Simulation summary

According to DFT-LDA, trigonal GeSi4C5 in P3m1 (with the lattice vectors of SnSi4C5) has a computed minimum direct energy gap of 2.962 eV.
At the GGA-PBEsol level, monoclinic SnSiO4 in C2 (+3% (100) biaxial strain) shows a computed minimum direct energy gap of 2.227 eV.
According to HSE03, tetragonal vanadium oxyphosphate in P4/nmm has a computed minimum direct energy gap of 3.042 eV.
At the HSE06@PBE level, Pb2HfZrO6 in R3m (+1% uniaxial strain along [11-20]) shows a computed minimum direct energy gap of 4.025 eV.
At the GW (G0W0 from PBE) level, wurtzite gallium(III) nitride shows a computed minimum direct energy gap of 2.826 eV. As measured, it has a band gap of 3.4 eV (wurtzite, optical).
At the AM05 level, LaLuAl2O6 in I-42m shows a computed minimum direct energy gap of 3.865 eV.
According to HSE06@PBE, Na2TaNbO6 in P4/m (+1% biaxial strain in the (001) plane) has a computed minimum direct energy gap of 4.007 eV.
At the GW (G0W0 from PBEsol) level, trigonal Ga4TeSeS2 in P3m1 shows a computed minimum direct energy gap of 1.173 eV.
At the PBE0@PBE level, trigonal magnesium zinc oxide MgZnO2 in P3m1 (+3% (0001) biaxial strain) shows a computed minimum direct energy gap of 4.105 eV. In the lab, MgZnO2 (alloy, P63mc) shows a band gap of 4.5 eV (film).
According to HSE06@PBE, cubic Ge5SnN8 in F-43m has a computed minimum direct energy gap of 2.580 eV.
According to r²SCAN+D3(BJ), HfZrTi2Se8 in P3m1 (+2% biaxial strain in the (0001) plane) (remark: doubtful: the gap is so narrow that the bands may be crossed or inverted) has a computed minimum direct energy gap of 0.212 eV.
At the PBE+D3(BJ) level, SnTiS4 in P-3m1 shows a computed minimum direct energy gap of 0.533 eV.
According to GW (G0W0 from PBEsol), B3 beryllium telluride has a computed minimum direct energy gap of 4.656 eV. In the lab, it shows a smallest direct gap of 4.2 eV.
According to PBE0, orthorhombic magnesium cadmium zinc oxide Mg2CdZnO4 in Pmm2 has a computed minimum direct energy gap of 4.532 eV.
At the HSE06@PBE level, triclinic SiGeSeS3 in P1 shows a computed minimum direct energy gap of 3.169 eV.
At the DFT-LDA level, tetragonal yttrium thiophosphate in I-4 (with the lattice vectors of InPS4) shows a computed minimum direct energy gap of 2.299 eV.
According to PBE0, cubic GeTiO4 in F-43m has a computed minimum direct energy gap of 6.870 eV.
At the DFT-LDA level, monoclinic GaAlSc2Mg2O8 in Pm shows a computed minimum direct energy gap of 3.858 eV.
According to HSE06@PBE, rhombohedral InBa2SbO6 in R-3 has a computed minimum direct energy gap of 2.558 eV.
At the HSE level, monoclinic NbTaLuLaO8 in P2 shows a computed minimum direct energy gap of 5.234 eV.
According to GW (G0W0 from LDA), wurtzite BeO in P63mc has a computed minimum direct energy gap of 10.64 eV. In the lab, BeO (P63mc) shows a band gap of 10.6 eV.
At the GGA-PBE level, tetragonal mercury zinc fluoride HgZnF4 in I4_1/amd (remark: doubtful) shows a computed minimum direct energy gap of 1.564 eV.
According to HSE06@PBE, monoclinic Ge3SiO8 in P2 (uniaxial ε_[100] = +4.5%, ε_⊥ = 0) has a computed minimum direct energy gap of 3.388 eV.
According to PBE0@PBE, orthorhombic sodium lithium tantalum oxide NaLiTa2O6 in Amm2 has a computed minimum direct energy gap of 5.364 eV.
According to r²SCAN0, hexagonal cuprous fluoride in P6_3mc has a computed minimum direct energy gap of 3.233 eV.
At the HSE level, tetragonal Pb5SeTe4 in I4/mmm shows a computed minimum direct energy gap of 0.775 eV.
According to HSEsol, monoclinic GeC3O8 in C2 has a computed minimum direct energy gap of 6.442 eV.
According to GGA-PBE, orthorhombic AlIn2P2As in Imm2 (uniaxial ε_[010] = -3%, ε_⊥ = 0) has a computed minimum direct energy gap of 1.135 eV.
At the HSE level, tetragonal Cd4YSbO4 in P4/mmm (under an applied pressure of 5 GPa) shows a computed minimum direct energy gap of 0.930 eV.
At the GW (G0W0 from PBE) level, ScGaN2 in R-3m (on the lattice of ScInN2) shows a computed minimum direct energy gap of 2.264 eV.
According to GGA-PBEsol, rhombohedral lithium tantalum niobium oxide Li2TaNbO6 in R3 (+1% (0001) biaxial strain) has a computed minimum direct energy gap of 3.466 eV.
At the HSEsol level, orthorhombic Na2K2GeSe4 in Fddd shows a computed minimum direct energy gap of 2.341 eV.